First-principles data

Compound; Symmetry; Case; Theory; Remark; Result; experiment
Na2AgCuTe2; P-6m2, #187; -; HSE06; -; calculated Eg (direct) 1.186 eV; -
Au3VTe4; P-43m, #215; -; PBEsol; doubtful; conduction-band effective mass 1.34 m0; -
zinc-blende beryllium selenide; F-43m, #216; +1.2% biaxial strain in the (111) plane; HSE06; -; mean atomic volume 17.3 Å3/atom; -
Mo6IrAl; Pm-3, #200; -; PBEsol; -; "Hill-averaged shear modulus GH 125.3 GPa; isotropic Young's modulus in the Voigt–Reuss–Hill (VRH) scheme 325.7 GPa; C11 508.1 GPa; C12 153.7 GPa; C44 99.01 GPa; Poisson's ratio (Voigt–Reuss–Hill average) 0.300"; -
ScGaAlN3; P63mc, #186; -; HSE06; -; calculated Eg (direct) 4.187 eV; -
Ba3AsBr3; Pm-3m, #221; -; MS0; -; enthalpy of formation -2.09 eV atom⁻¹; -
WNb2S2Se4; P3m1, #156; -; LDA; -; mean atomic volume 19.1 Å3/atom; -
Y2AgGe; Amm2, #38; -; MS-PBEl; -; mean atomic volume 24.3 Å3/atom; -
In2AlP2As; P3m1, #156; -; PBEsol; -; lowest Γ-point phonon frequency excluding acoustic modes (imaginary reported as negative) 48.31 1/cm; -
HgZn5Te6; P3m1, #156; -; r²SCAN; -; "lowest Γ-point phonon frequency excluding acoustic modes (imaginary reported as negative) 19.33 1/cm; κl,avg (300 K) 2.865 W/(m K); κph(300 K) perpendicular to the c axis 3.586 W/(m K); κl,avg (300 K, no isotope scattering) 2.947 W/(m K)"; -
BiVO4; Pbcn; -; r²SCAN; without LO-TO splitting; ω_max(Γ) 897 1/cm; BiVO4 (monoclinic scheelite (clinobisvanite), C2/c): highest zone-centre phonon = 826 cm⁻¹ (powder, Raman spectroscopy)
TiNbPd2; P4/mmm, #123; -; r²SCAN; -; mean atomic volume 15.7 Å3/atom; -
YZrSb; P4/nmm, #129; -; PBEsol; -; "C33 170.8 GPa; C44 46.93 GPa; Poisson's ratio (Voigt–Reuss–Hill average) 0.300"; -
Sc2SnSi3O11; P1, #1; -; SevenNet-l3i5+D3(BJ) (machine-learned potential); -; enthalpy of formation -2.70 eV atom⁻¹; -
Ni2AuGa; P4/mmm; -; SevenNet-0 (machine-learned potential); -; bulk modulus 149 GPa; -
ZnSnO3; Amm2; -; PBE0+SOC; -; "calculated Eg (direct) 2.937 eV; Hill-averaged shear modulus GH 26.63 GPa; isotropic Young's modulus in the Voigt–Reuss–Hill (VRH) scheme 72.57 GPa; Poisson's ratio (Voigt–Reuss–Hill average) 0.362; polycrystalline longitudinal sound velocity 5.172 km s⁻¹; polycrystalline transverse sound velocity 2.403 km s⁻¹"; ZnSnO3 (R-3): band gap = 3.7 eV (powder, optical absorption)